[r2SCAN] Cs2O (Fm-3m): ρ = 4.997 g/cm^3, mean distance to the closest neighbouring atom = 3.121 angstrom, cell parameter a = 7.208 angstrom, mean Cs-site bond distance (CN = 4) = 3.121 angstrom; vs experiment: Cs2O (anti-CdCl2 type, R-3m): density 4.6 g/cm³ (powder, directly observed, not X-ray density)
[r²SCAN+D3(BJ)] Rb4KH5 (R-3m) (remark: doubtful: it includes the strain energy of another functional's geometry): E_f = -0.30 eV per atom
[WC] La2LiZnSi2 (P-6m2): calculated band gap = 0.00 eV
[PBEsol] Y3Fe2Mg (P4/mmm) (remark: without LO-TO splitting): highest optical phonon frequency at Γ = 212 cm⁻¹
[MACE-MPA-0 (machine-learned potential)] Ir2MnGa (P4/mmm) (remark: without LO-TO splitting): highest optical phonon frequency at Γ = 260 cm⁻¹
[PBEsol] WPtAu (I4mm): bulk modulus B0 = 250 GPa
[PBEsol] CoPt (R-3m): lowest optical phonon frequency at Γ (imaginary shown as negative) = 57.28 cm⁻¹
[LDA] TaCu2Al3 (P4/mmm), constrained to the TaCu2Zn3 lattice: near-Fermi-level density of states (DOS, window half-width ≈ 0.2 eV) = 0.353 states/eV per atom
[rev-vdW-DF2] Li3HfZr2Se6 (P-31m): near-Fermi-level density of states (DOS, window half-width ≈ 0.4 eV) = 0.396 states/eV per atom, maximum zone-centre vibrational frequency of the computational cell = 328.7 cm⁻¹, excess enthalpy over a mechanical mixture of P-3m1 LiZrSe2 and P-3m1 LiHfSe2 = -2.291 meV per atom
[LDA] HfCu2Al (P63/mmc) (remark: doubtful: it includes the strain energy of another functional's geometry): E_f = -0.36 eV per atom
[PBEsol] SrNiCuGa (R3m): atomic volume = 19.5 A^3/atom
[HSEsol] Sn3S5Se (P31m), +0.75% biaxial strain in the (0001) plane: calculated band gap = 1.98 eV
[OFR2] Sr2AlIn3 (Cm) (remark: doubtful: it includes the strain energy of another functional's geometry): E_f = -0.49 eV per atom
[r2SCAN] SrCa5Te6 (C2/m): atomic volume = 33.3 A^3/atom
[PBEsol] alpha-CdSO4 (Pmn21), at 4 GPa: elastic Debye temperature θD = 372.4 K
[PBEsol] La2AgAl7 (P-4m2): E_f = -0.39 eV per atom
[SevenNet-l3i5 (machine-learned potential)] BaSrAu2Sn (C2): maximum zone-centre vibrational frequency of the computational cell = 93.58 cm⁻¹, excess enthalpy over a mechanical mixture of Immm Ba2Au2Sn and Immm Sr2Au2Sn = 8.481 meV per atom
[PBEsol] BaSnTe2 (R-3m): calculated minimum direct energy gap = 1.200 eV
[GFN1-xTB (tight binding)] Bi4Se3 (R-3m): atomic volume = 27.4 A^3/atom; vs experiment: volume 30.08 Å³/atom (diffraction)
[HISS] Cd3STeSe (Cm): calculated band gap = 1.55 eV
[LDA] HfNb2N (P4/nmm), +2% biaxial strain in the (001) plane (remark: doubtful: the average over energy may be far from the value at the Fermi level itself, and can even change the other way): near-Fermi-level density of states (DOS, window half-width ≈ 0.2 eV) = 0.698 states/eV per atom
[HSE06] RbInAsH (P3m1): atomic volume = 26.5 A^3/atom
[PBE0-1/3] antiperovskite Mg3NSb: calculated band gap = 2.50 eV; vs experiment: Mg3NSb (Pm-3m): smallest direct gap 1.3 eV (film, 295 K, optical absorption onset)
[HSE06] BaAuO2 (C2/m): calculated band gap = 2.81 eV
[PBEsol] half-Heusler LiZnAs (F-43m), pressure: 3 GPa (remark: without LO-TO splitting): highest optical phonon frequency at Γ = 354 cm⁻¹
[PBEsol] CaTl2I4 (C2/m): minimum distance from Tl to its nearest neighbors = 3.358 angstrom, maximum distance from Tl to its first-shell neighbors = 3.670 angstrom
[PBEsol] Na2RbPS4 (I-42m): atomic volume = 25.4 A^3/atom
[MACE-MPA-0+D3(BJ) (machine-learned potential)] In2Al5P3As4 (R3m), -1.5% uniaxial strain along [0001]: energy relative to the unstrained structure = 2.009 meV per atom, tension-positive uniaxial stress = -1.843 GPa
[TM] rock salt ZnO: calculated minimum direct energy gap = 2.157 eV; vs experiment: ZnO (P63mc): band gap 3.2 eV (bulk)
[PBEsol] Ca3YLu2Co6 (Cmmm): E_f = 0.17 eV per atom
[PET-OMAD-S (machine-learned potential)] Zr2InSn (P4/mmm): lowest optical phonon frequency at Γ (imaginary shown as negative) = 86.11 cm⁻¹
[PBEsol] Ti3Cu2Al (P4/mmm): electron-phonon resistivity at 300 K = 28.7 μΩ-cm